| crystal | space group | measured | method | Reuss bulk modulus at 300 K by PBEsol [GPa] |
|---|---|---|---|---|
| BiTb | Fm3̄m, No. 225 | - | PBEsol, Reuss's bound at 300 K | 57.9 |
| Ru₄ThSb₁₂ | Im3̄, No. 204 | - | PBEsol, Reuss's bound at 300 K | 105.5 |
| MoP₂ | C2/m, No. 12 | MoP2 (Cmc21): bulk modulus = 238 GPa (equation-of-state fit to compression data) | PBEsol, Reuss's bound at 300 K | 186.4 |
| Cu2HgIn3 | Pmma | - | PBEsol, Reuss's bound at 300 K | 65.7 |